## ordered PtGe0.25Si0.75 [Pm], under uniaxial strain of +1% in the [100] direction
PET-OMAD-S (machine-learned potential) results
energy relative to the unstrained cell: 0.523 meV/atom
uniaxial stress, positive in tension: 1.142 GPa

## Li8PtO6 [R-3], under 10 GPa pressure
DFT-PBEsol results
lowest optical phonon at the zone centre (negative if imaginary): 228.3 cm⁻¹
mean electronic relative permittivity: 3.946
long-wavelength refractive index (mean over directions): 1.987
birefringence (extraordinary less ordinary index): 0.028

## gamma-Si3N4 [Fd-3m]
DFT (r2SCAN) results
remark: doubtful
hole mass (harmonic mean over directions): 0.772 m_e

## MoP [P63/mmc]
PET-MAD-S 1.6 (machine-learned potential) results
formation energy: -0.69 eV/atom

## BaTaO3 [Pm-3m], +2% biaxial strain in the (111) plane
MACE-MPA-0 (machine-learned potential) results
energy relative to the unstrained cell: 8.099 meV/atom
mean in-plane stress, positive in tension: 4.607 GPa

## ordered W0.5Mo0.5S2 [P-6m2], +1% (0001) biaxial strain
GFN1-xTB (tight binding) results
energy relative to the unstrained cell: 2.277 meV/atom
mean in-plane stress, positive in tension: 2.073 GPa

## rutile GeO2, +1.6% biaxial strain in (001), no Poisson relaxation
DFT-PBE results
calculated smallest direct gap: 1.734 eV
observed: unstrained GeO2 (rutile, P42/mnm): band gap = 4.68 eV

## HfIn3N4 [Pm-3m]
WC results
formation energy: -0.42 eV/atom

## RuAl [Pm-3m], on the lattice of NiAl
PBE+SOC results
remark: doubtful
mean Fermi velocity: 6.640 10⁵ m/s

## LuTaO4 [P1]
DFT-PBE results
hole mass (harmonic mean over directions): 2.953 m_e
energy relative to the P2/c order: 68.63 meV/atom

## TiCoCuAg [P4mm]
PET-OMat-S (machine-learned potential) results
shear modulus (Hill average): 35.61 GPa
Young's modulus (Hill average): 97.59 GPa
elastic constant C11: 154.2 GPa
elastic constant C12: 131.9 GPa
elastic constant C13: 112.2 GPa
elastic constant C33: 128.6 GPa

## TiMo3S4Se4 [Pm]
PBE+D3(BJ) results
density: 5.768 g/cm³
mean distance to the nearest neighbour: 2.442 Å
lattice constant a: 5.641 Å
lattice constant b: 3.239 Å
lattice constant c: 12.29 Å
β of the conventional cell: 91.20 °

## Pd [Fm-3m]
DFT-PBEsol results
elastic constant C44: 91.61 GPa
observed: C44 = 71.2 GPa (0 K, low-temperature limit)

## ordered In0.5Ga0.5S, atomically thin sheet
PBE+D3 results
remark: doubtful
electron affinity: 4.35 eV

## ScPb2NbO6 [Pmm2], +1.6% uniaxial strain along [010], other dimensions held
MACE-MPA-0 (machine-learned potential) results
energy relative to the unstrained cell: 2.187 meV/atom
uniaxial stress, positive in tension: 2.956 GPa

## ZrTi3O8 [Cm], at 20 GPa
DFT-PBEsol results
remark: doubtful
mean electron effective mass: 2.11 m_e